Calculated properties

According to rev-vdW-DF2, a 2D sheet of Pt₃Te₂ in I4/mmm (2 layers) (remark: doubtful) has a density of states within about 0.2 eV of the Fermi level of 0.416 states/eV per atom.
At the LDA level, the (001) surface of Ru2Pt in Immm (8.3 Å film) (remark: doubtful: it includes the strain energy of another functional's geometry) shows a surface energy of 3.84 J/m2.
According to MACE-MPA-0 (machine-learned potential), substitutional As on the Si site (As_{Si}) (site 1 of 4) in Hf₂ZrTiSi₄ in Pm (1 in 16) has a substitution energy of 0.25 eV.
At the PBEsol level, substitutional Ge on the Al site (Ge_{Al}) (next to 5 Al and 6 Cu) in AlCu in P1̄ (1 in 15) shows a lattice constant a of 4.061 Å, a lattice constant b of 6.333 Å, a lattice constant c of 6.314 Å, a mean distance from the doped site to its 11 nearest neighbours of 2.728 Å and a change in volume per atom of 0.375 %.
At the rVV10 level, a 2D sheet of MnPS₃ in C2/m (2 layers) (remark: not the ground state) shows an electron affinity of 5.37 eV.
At the PBE level, LiNbO3 in P4mm shows a volume of 13.1 Å³/atom. When LiNbO3 (R3c) is measured, the volume is 10.62 Å³/atom (293 K, diffraction).
At the PBEsol level, the (001) surface of Li in Fm-3m (8.6 Å film) shows a work function of 3.12 eV. In the lab, Li (bcc, Im-3m) shows a work function of 2.9 eV (polycrystal, field emission).
At the PBE level, gamma-TiAl (110) in P4/mmm (6.0 Å film) shows a mean distance to the nearest neighbour of 2.803 Å, a distance between the film's outermost nuclei of 3.972 Å and a shortest distance between two atoms of 2.791 Å.
According to r²SCAN+rVV10, a 2D sheet of PbSnO₂ in P4mm (3 layers) (remark: doubtful) has an electron affinity of 5.64 eV.
At the PBE level, AlBSb2 in R3m shows a density of states within about 0.4 eV of the Fermi level of 0.069 states/eV per atom.
According to PBEsol, a 2D sheet of SnGeSSe has a formation energy of -0.28 eV/atom.
According to PET-OMat-S (machine-learned potential), substitutional Se on the Cl site (Se_{Cl}) in Li₃OCl in Pm3̄m (1 in 8) has a substitution energy of 2.27 eV.
According to PBEsol, L12 PrPt₃ (111) in Pm3̄m (4.7 Å film) has a mean distance to the nearest neighbour of 2.785 Å, a distance between the film's outermost nuclei of 2.944 Å and a shortest distance between two atoms of 2.736 Å.
According to PBEsol, KNaMg₂As₂ in Pmm2 (under -1.5% of biaxial strain in the (100) plane) has a lattice constant a of 4.387 Å, a lattice constant b of 4.486 Å and a lattice constant c of 7.353 Å.
According to PBE, InBi₂GaO₆ in R3 has a formation energy of -1.42 eV/atom.
According to PBE, vacancy-ordered double perovskite Cs2PtCl6 in Fm-3m has a formation energy of -1.32 eV/atom.
At the PBE level, TaW₂ (101̄0) in P3̄m1 (15.8 Å film) shows a work function of 4.16 eV.
At the PBE level, EuCo2Si2 in I4/mmm shows a magnetic moment of 1.36 μB/atom.
At the PBEsol level, C14 TaCo₂ (101̄0) in P6₃/mmc (12.2 Å film) shows a density of states within about 0.2 eV of the Fermi level of 1.384 states/eV per atom.
At the PBE level, a neutral H interstitial (Hᵢ) in w-BN in P6₃mc (under +2.4% of biaxial strain in the (0001) plane, 48-atom cell, B-rich) shows a formation energy of 4.37 eV.
At the r2SCAN level, Mg2Ge3O8 in C2/m shows a lattice constant a of 9.882 Å, a lattice constant b of 5.696 Å, a lattice constant c of 4.892 Å, a density of 4.870 g/cm³, a mean distance to the nearest neighbour of 1.893 Å and a β of the conventional cell of 102.3 °.
According to PET-OMat-S (machine-learned potential), the (001) surface of CoPd in Fd-3m (5.6 Å film) has a surface energy of 1.72 J/m2.
According to PET-OMat-S (machine-learned potential), W₅Re₂ in C2/m has a volume of 15.9 Å³/atom.
According to r²SCAN+D3(BJ), a 2D sheet of γ-GaSe in R3m (3 layers) has a hole mass (harmonic mean over directions) of 4.466 m_e.